Task: estimate the BLYP result for sulvanite (VCu3S4).
Answer: calculated least direct gap 1.20 eV

Experimentally, MoZnO4 (P-1) has an optical gap of 3.96 eV (roughly, as the cut-off of a 2 mm thickness, at an unstated temperature, by optical transmission, on a single crystal).
Task: estimate the HSE06+D3 result for MoZnO4 [P-1] (remark: D3 may have made this false).
Answer: calculated least direct gap 5.35 eV

Task: estimate the r²SCANh result for MnCoNiLi3O6 [C2].
Answer: calculated least direct gap 3.04 eV

Task: estimate the HSE06+D3 result for Li2MoO6Te [P2_1/c].
Answer: calculated least direct gap 4.33 eV

Task: estimate the GGA-PBEsol result for α-BeBr2.
Answer: calculated least direct gap 5.43 eV

When InGdBa2Se5 (Cmc21) is measured, the band gap is 2.24 eV (diffuse reflectance).
Q: What does GGA-PBE give for InGdBa2Se5 [Cmc2_1]?
A: The calculated least direct gap is 1.15 eV.

Measurements on Se (P3221) find a smallest direct gap of 1.95 eV (at an unstated temperature).
Task: estimate the HSE06+D3 result for gray Se.
Answer: calculated least direct gap 1.70 eV

Task: estimate the rev-vdW-DF2 result for alpha-MoMnO4.
Answer: calculated least direct gap 1.37 eV

When Cu2BaGeS4 (P3121) is measured, the band gap is 2.47 eV (powder).
Task: estimate the BLYP result for Cu2BaGeS4 [P3_121].
Answer: calculated least direct gap 0.65 eV

As measured, CsBr (Pm-3m) has a band gap of 7.3 eV (CsCl type, mostly low-temperature values).
Task: estimate the G0W0@r²SCAN, plus r²SCAN's shift by spin-orbit coupling result for CsCl-type CsBr [Pm-3m] (on the r2SCAN+rVV10 structure).
Answer: calculated least direct gap 7.21 eV

Task: estimate the DD-RSH-CAM result for ZnTmCsTe3 [Cmcm] (on the r2SCAN+rVV10 structure) (remark: 4f levels left out).
Answer: calculated least direct gap 2.52 eV

Experimentally, MoO3 (orthorhombic alpha-MoO3, Pnma) has a smallest direct gap of 3.2 eV (nanostructure, diffuse reflectance spectroscopy).
Task: estimate the HSE result for α-MoO3 (remark: it relaxed far from the starting structure).
Answer: calculated least direct gap 4.47 eV